DFT results

According to PBE+D3(BJ), trigonal Mo2TiS5Se in P3m1 has a crystal density of 4.991 g/cm^3, a mean nearest-neighbour distance of 2.420 Å, a lattice parameter a of 3.221 Å, a length of lattice vector c of 17.74 Å and an average Ti-site bond length (6 nearest neighbors) of 2.406 Å.

At the LDA level, rhombohedral NiPt in R-3m shows a calculated E_gap of 0.0 eV. Measurements on Pt0.5Ni0.5 (alloy, disordered fcc, Fm-3m) find a band gap of 0 eV (a metal, no gap).

According to PBEsol, monoclinic Cs2PbSe3 in C2/m has a V/N of 40 Å3/atom.

At the PBEsol level, tetragonal YSc2InN4 in I4/mmm shows a formation energy per atom of -1.4 eV atom⁻¹.

At the PBE level, orthorhombic HfZrSi2O8 in C222 (ε_[100] = +1%, uniaxial) shows a strain energy of 0.628 meV atom⁻¹ and a uniaxial stress (+ tensile, − compressive) of 1.764 GPa.

At the r2SCAN level, Fe2P-type barium iodide shows a G_Hill of 9.67 GPa, a VRH Young's modulus of 25.55 GPa, a single-crystal elastic constant C11 of 36.74 GPa, a single-crystal elastic constant C12 of 21.65 GPa and a single-crystal elastic constant C13 of 17.26 GPa.

At the vdW-DF-cx level, tetragonal CsRbSn2Br6 in P4/mmm shows a hole effective mass (harmonic mean over directions) of 0.069 m₀.

According to WC, tetragonal Li2MnCoP2 in P-4m2 has a formation energy per atom of -0.7 eV atom⁻¹.

At the SCAN level, orthorhombic HfSnO4 in Pmn2_1 (under an applied pressure of 20 GPa) shows a calculated E_gap of 4.1 eV.

At the SevenNet-l3i5 (machine-learned potential) level, cinnabar-phase mercury selenide in P3_121 shows a formation energy per atom of -0.1 eV atom⁻¹. Measurements on HgSe (sphalerite, F-43m) find a formation enthalpy of -58.6 kJ/mol.

At the PBE level, rhombohedral lead titanate in R3m (ε_[0001] = +2%, uniaxial) shows a strain energy of 2.168 meV atom⁻¹ and a uniaxial stress (+ tensile, − compressive) of 2.838 GPa.

According to PET-OMat-S (machine-learned potential), tetragonal Cu2HgSiSe4 in I-4 has a single-crystal elastic constant C44 of 31.18 GPa.

According to PBE, PtS in P42/mmc has a V/N of 19 Å3/atom. When it is measured, the volume is 18.36 Å³/atom (diffraction).

According to PBEsol, cubic YFeS3 in Pm-3m has a formation energy per atom of -0.9 eV atom⁻¹.

According to r2SCAN+SOC, Ge5Si in P3m1 (at 0.5 GPa) has a calculated E_gap of 0.6 eV.

At the PBEsol level, orthorhombic Ag5NiSn2 in Pmmn (+0.8% (100) biaxial strain) shows a maximum first-shell bond length around silver of 3.125 Å and an ε_⊥ (normal to the (100) plane) of -0.882 %.

According to PBEsol, rhombohedral Cs4BaBr6 in R-3c (ε_[11-20] = +1.2%, uniaxial) has a strain energy of 0.309 meV atom⁻¹ and a uniaxial stress (+ tensile, − compressive) of 0.203 GPa.

At the PBEsol level, tetragonal IrCo2Pt in I-4m2 (-0.5% (100) biaxial strain) shows a DOS within ~0.2 eV of E_F of 1.480 states/eV per atom, an avg. Fermi velocity v_F of 2.768 10⁵ m/s, an electron spin polarization in an energy window around E_F of -4.60 %, a maximum local spin moment of 1.386 Bohr magnetons, a strain energy of 0.753 meV atom⁻¹ and a mean in-plane stress (negative in compression) of -1.907 GPa.

According to SevenNet-0 (machine-learned potential), orthorhombic Sr3HfZr2O9 in Cmmm has a lowest zone-center optical phonon frequency (negative if imaginary) of -111.2 cm-1.

At the GFN1-xTB (tight binding) level, monoclinic Al4SbPAs2 in Pm shows a V/N of 22 Å3/atom.

At the PBEsol level, monoclinic PbSiGe2 in Cm (P1 ordered phase, 50% dissimilar pairs) shows a DOS within ~0.4 eV of E_F of 0.159 states/eV per atom.

At the GLLB-SC level, monoclinic SiGe5N8 in Pm shows a conduction-band effective mass of 0.29 m₀.

According to HSE06@PBE, a sheet of germanium selenide (uniaxial ε = +1.6% along the shortest lattice translation) has an ionization energy of 4.5 eV.

According to HSE06@PBE, orthorhombic tridymite (silica) in C222_1 (-0.75% (001) biaxial strain) has a calculated E_gap of 7.4 eV. When unstrained SiO2 (phase not stated) is measured, the band gap is 9.0 eV (indirect).

According to LDA, tetragonal tantalum pentoxide in I4/mmm has a V/N of 19 Å3/atom. Experimentally, Ta2O5 (Pmmm) has a volume of 12.73 Å³/atom (diffraction).

According to PBEsol, trigonal HgZnSe2 in P3m1 has a V/N of 26 Å3/atom.

According to PBE, tetragonal CoNi2Cu in P4mm (-3% biaxial (001) strain at constant perpendicular cell length) has a net magnetization of 0.6 μ_B/atom.

According to PET-MAD-S 1.6 (machine-learned potential), TiPtSi in Pnma (+1% biaxial strain in the (010) plane) has a V/N of 15 Å3/atom.

According to PBE+D3(BJ), hexagonal AgGaSeTe in P-6m2 has a crystal density of 5.734 g/cm^3, a mean nearest-neighbour distance of 2.534 Å, a lattice parameter a of 4.117 Å, a length of lattice vector c of 15.15 Å and an average Ag-site bond length (4 nearest neighbors) of 2.567 Å.

According to optB88-vdW, TiSiO4 in I-4 (remark: doubtful: it relaxed to a cell whose proportions differ from the given one's by over 8%) has a single-crystal elastic constant C13 of 10.15 GPa, a single-crystal elastic constant C33 of 53.22 GPa, a single-crystal elastic constant C44 of 4.20 GPa, a polycrystalline Poisson's ratio ν (Hill average) of 0.192, an aggregate compressional wave velocity V_P of 3.395 km/s and a polycrystalline shear wave velocity of 2.095 km/s.

At the SevenNet-l3i5 (machine-learned potential) level, monoclinic HfZrN2 in C2 shows a formation energy per atom of -1.8 eV atom⁻¹.

According to GFN1-xTB (tight binding), SiC in Pmma (remark: doubtful: it relaxed to a cell whose proportions differ from the given one's by over 8%) has a V/N of 12 Å3/atom. In experiments on SiC (27-layer polytype, R3m), the volume is 10.34 Å³/atom (diffraction).